formula & space group & observed & method & result \\
\hline
tricalcium phosphate (Ca$_3$(PO$_4$)$_2$) & P2$_1$/c, #14 & - & DFT-HSE06 & calculated smallest direct gap 6.61 eV \\
brucite (magnesium hydroxide) & - & - & DFT-HSE06 & calculated smallest direct gap 6.45 eV \\
TaSi$_4$N$_7$ & P6$_3$mc, #186 & - & DFT-HSE06 & calculated smallest direct gap 3.00 eV; calculated E$_{gap}$ with SO coupling 2.94 eV; D$_{calc}$ 4.81 g/cm³; E$_{hull}$ (compound itself excluded from the hull) 168 meV per atom \\
GaO & Pbca & - & DFT-HSE06 & calculated smallest direct gap 3.11 eV \\
CsWS$_3$ & C2/m, #12 & - & DFT-HSE06 & calculated smallest direct gap 2.29 eV \\
orthorhombic indium molybdate & - & - & DFT-HSE06 & calculated smallest direct gap 5.66 eV; calculated E$_{gap}$ with SO coupling 5.62 eV; D$_{calc}$ 3.68 g/cm³; E$_{hull}$ (compound itself excluded from the hull) -87 meV per atom \\
LiCu$_2$Mg$_2$Be$_2$Al$_3$S$_{10}$ & P2$_1$, #4 & - & DFT-HSE06 & calculated smallest direct gap 4.02 eV \\
CaSnS$_2$ & R$\bar{3}$m, #166 & - & DFT-HSE06 & calculated smallest direct gap 1.79 eV; calculated E$_{gap}$ with SO coupling 1.75 eV \\
CoTi$_2$O$_2$(PO$_4$)$_2$ & P2$_1$/c, #14 & - & r²SCAN+U & calculated smallest direct gap 3.14 eV \\
PdZrO4 & P2/c & - & DFT-HSE06 & calculated smallest direct gap 2.40 eV \\
γ-indium monoselenide & R3m, #160 & smallest direct gap = 1.35 eV (rhombohedral), band gap = 1.26 eV (300 K, Photoluminescence) & DFT-HSE06 & calculated smallest direct gap 1.15 eV; calculated E$_{gap}$ with SO coupling 1.12 eV \\
titanium dioxide (TiO$_2$) & C2/m, #12 & TiO2 (anatase, I41/amd): smallest direct gap = 3.98 eV (experiment quoted from earlier work) & DFT-HSE06 & calculated smallest direct gap 3.89 eV \\